DFT results

In experiments on In0.5Ga0.5N (alloy, wurtzite, P63mc), the band gap is 1.75 eV (film, 295 K, optical absorption). Within HSE06@PBE, Ga1 In1 N2 (P63mc, no. 186) (external pressure of 8 GPa) is found to have a computed energy gap of 1.50 eV.